{"formula": "half-Heusler TiRuSb", "sg": "#216", "xc": "AM05", "volume [Å³ per atom]": 19}
{"formula": "Hf2Rh3Zn3", "sg": "P4mm", "xc": "DFT-PBE", "volume [Å³ per atom]": 16}
{"formula": "Ni2Ga4O9", "sg": "#55", "xc": "PBE+U", "volume [Å³ per atom]": 13}
{"formula": "SrMg2SnH8", "sg": "P-3m1", "xc": "PET-OMat-S (machine-learned potential)", "volume [Å³ per atom]": 17}
{"formula": "titanium dioxide (TiO2)", "sg": "#154", "xc": "SevenNet-0 (machine-learned potential)", "volume [Å³ per atom]": 20, "observed": "TiO2 (P42/mnm): volume 10.41 Å³/atom (diffraction)"}
{"formula": "ordered KCl0.5Br0.5", "sg": "#166", "xc": "WC", "volume [Å³ per atom]": 33}
{"formula": "Ge8SSe3Te4", "sg": "#6", "case": "ε_[010] = +1.6%, uniaxial", "xc": "rev-vdW-DF2", "volume [Å³ per atom]": 26}
{"formula": "Se", "sg": "P3121", "case": "+1% biaxial strain in the (0001) plane", "xc": "DFT (LDA)", "volume [Å³ per atom]": 23, "observed": "unstrained Se (P3221): volume 27.10 Å³/atom (diffraction)"}
{"formula": "Mg2Cd2HgS5", "sg": "#156", "xc": "DFT-PBE", "volume [Å³ per atom]": 25}
{"formula": "platinum silicide (PtSi)", "sg": "#186", "xc": "DFT (LDA)", "volume [Å³ per atom]": 18, "observed": "PtSi (Pnma): volume 14.95 Å³/atom (diffraction)"}
{"formula": "GaAlN2", "sg": "P3m1", "case": "-2.4% biaxial strain in the (0001) plane", "xc": "DFT-r2SCAN", "volume [Å³ per atom]": 11}
{"formula": "Au2PdIn", "sg": "#47", "xc": "DFT-PBEsol", "volume [Å³ per atom]": 17}